Calculated properties

Calculations on ZrTi2SnS8 [C2/m] (+1.5% shear strain between [010] and [001]) with LDA yield a density of states N(E) averaged over approximately E_F ± 0.4 eV of 0.226 states/eV per atom, a strain-induced change in total energy of 0.281 meV atom⁻¹ and a shear stress component of 0.294 GPa. With HSE, we obtain for HgTe [P3221] (-2.4% uniaxial strain along [0001]) a mean lateral strain ε_lat of 0.737 %. With r²SCAN, we obtain for W2Co8NiGa [P3m1] a net magnetization of 1.05 μB/atom. With PET-OMat-S (machine-learned potential), we obtain for K2MgZrSe3S [C2/m] (C2/m order with 50% unlike pairs) a Voigt–Reuss–Hill shear modulus of 23.10 GPa, a Hill Young's modulus E_H of 57.97 GPa, an ω_max(Γ) of the simulation cell of 277.2 cm⁻¹, a relative energy vs. Pm ordering of 11.42 meV atom⁻¹, an isotropic Poisson ratio (VRH) of 0.255 and an isotropic aggregate V_P of 4.366 km/s. With r²SCAN, we obtain for LaCuP [P63/mmc] a lowest zone-center optical phonon frequency (negative if imaginary) of 103.0 cm⁻¹. With GGA-PBEsol, we obtain for Ta4HfW5 [P4/mmm] a lowest zone-center optical phonon frequency (negative if imaginary) of 40.37 cm⁻¹. Calculations on CaYAu2Ga4 [Amm2] with r²SCAN yield a heat of formation of -0.69 eV/atom. Calculations on BaSrZnP2 [Cmc21] with GLLB-SC yield a CBM effective mass of 0.35 m0. With vdW-DF2, we obtain for TiMoNbO6 [P-31c] (remark: not the ground state) a net magnetization of 0.33 μB/atom. Calculations on ordered Si0.5Ge0.5 [Pnnm] with SevenNet-0 (machine-learned potential) yield a volume per atom of 21.8 Å³/atom. With r²SCAN, we obtain for Hf3CdC2 [P63/mmc] a heat of formation of -0.88 eV/atom. With HSE, we obtain for ordered PbSe0.5Te0.5 [P-3m1] a computed E_gap of 1.34 eV. Experimentally, PbSe0.5Te0.5 (alloy, Fm-3m) has a band gap of 0.3 eV (300 K, optical gap). Calculations on SrS [Pm-3m] (at 4.5 GPa) with HSE yield a computed E_gap of 2.56 eV. In the lab, SrS (Fm-3m) at ambient pressure shows a band gap of 4.1 eV. Calculations on NbSbO5 [P4/nmm] with PET-MAD-S 1.6 (machine-learned potential) yield a bulk modulus B_0 of 101 GPa. With GGA-PBEsol, we obtain for NiAgF4 [Cmmm] an isotropic aggregate V_P of 4.557 km/s, a polycrystalline shear wave velocity of 1.764 km/s and an elastic Debye temperature θ_D of 254.9 K. Calculations on SmNiRuGe2 [I-4m2] (at 3 GPa) with HSE yield a net magnetization of 1.19 μB/atom. With SevenNet-0 (machine-learned potential), we obtain for Ga4C3 [R-3m] a Voigt–Reuss–Hill shear modulus of 68.32 GPa, a Hill Young's modulus E_H of 179.2 GPa, a single-crystal elastic constant C11 of 259.2 GPa, a single-crystal elastic constant C12 of 127.7 GPa, a single-crystal elastic constant C13 of 93.65 GPa and a single-crystal elastic constant C33 of 275.3 GPa. With HSE, we obtain for LaSc3As4S4 [Pm] a volume per atom of 20.6 Å³/atom. Calculations on C6H4F4Br2N2 [P-1] with r²SCAN+D3(BJ)-ATM (remark: doubtful) yield a CBM effective mass of 5.72 m0. With MACE-MPA-0 (machine-learned potential), we obtain for ZnInGeAs3 [Cm] (+3% biaxial strain in the (001) plane) a strain-induced change in total energy of 10.02 meV atom⁻¹ and an average in-plane stress (tensile positive) of 2.079 GPa. With HSE, we obtain for CaSbO3 [C2/m] a computed E_gap of 2.20 eV. With HSE06+D3(BJ), we obtain for C6H8As2 [P21/c] (at 8 GPa) a CBM effective mass of 0.59 m0. Calculations on In2Al6N4Sb3As [Cm] with r²SCAN yield a density of states N(E) averaged over approximately E_F ± 0.4 eV of 0.133 states/eV per atom. Calculations on Hf2WSe3Te3 [P3m1] with r²SCAN yield a density of states N(E) averaged over approximately E_F ± 0.2 eV of 0.222 states/eV per atom. Calculations on PuGa3 [Pm-3m] with PET-OMat-S (machine-learned potential) yield a heat of formation of -0.42 eV/atom. Calculations on Fe2CoB2 [Immm] (at 15 GPa) with N12 yield a density of states N(E) averaged over approximately E_F ± 0.2 eV of 0.806 states/eV per atom, a spin polarization P close to the Fermi level of -30.47 % and a maximum local spin moment of 1.444 Bohr magnetons. Calculations on Ge5SiC4 [Cm] with GAM yield a density of states N(E) averaged over approximately E_F ± 0.2 eV of 0.216 states/eV per atom. Calculations on Sr2Rh2GeSi [P4mm] with GGA-PBEsol yield a single-crystal elastic constant C33 of 24.11 GPa, a single-crystal elastic constant C44 of 26.71 GPa, an isotropic Poisson ratio (VRH) of 0.177, an isotropic aggregate V_P of 3.739 km/s, a polycrystalline shear wave velocity of 2.342 km/s and an elastic Debye temperature θ_D of 267.8 K. Calculations on Rb2AsSiH [P21/m] with GGA-PBEsol yield a heat of formation of -0.26 eV/atom. Calculations on AlB2-type BaGa2 [P6/mmm] with SOGGA11 yield a volume per atom of 31.1 Å³/atom. Calculations on LaY4 [Cmmm] with r²SCAN+D3(BJ)-ATM yield a heat of formation of 0.03 eV/atom. With MACE-MPA-0 (machine-learned potential), we obtain for FeCu4S5 [I-4] a heat of formation of -0.27 eV/atom.